{"formula": "Cs4LiInSn3", "sg": "Cc", "xc": "DFT-HSE06", "calculated energy gap [eV]": 1.12}
{"formula": "orthorhombic niobium oxyphosphate", "xc": "DFT-r2SCAN", "calculated energy gap [eV]": 2.76}
{"formula": "tetragonal Cs2BaBr4", "sg": "No. 122", "xc": "DFT-r2SCAN", "calculated energy gap [eV]": 4.92}
{"formula": "triclinic Cr2PoTe2", "sg": "No. 2", "xc": "DFT-r2SCAN", "calculated energy gap [eV]": 0.00}
{"formula": "tetragonal cobalt arsenide (CoAs)", "sg": "No. 129", "measured": "CoAs (Pnma): band gap 0 eV (a metal, no gap)", "xc": "r2SCAN+rVV10", "calculated energy gap [eV]": 0.00}
{"formula": "trigonal CaMgMnP2", "sg": "No. 156", "xc": "DFT-HSE06", "calculated energy gap [eV]": 1.72}
{"formula": "Bi3S5", "sg": "R-3m", "xc": "r2SCAN+rVV10", "calculated energy gap [eV]": 0.00}
{"formula": "monoclinic BaBi3", "sg": "No. 12", "xc": "r2SCAN+rVV10", "calculated energy gap [eV]": 0.00}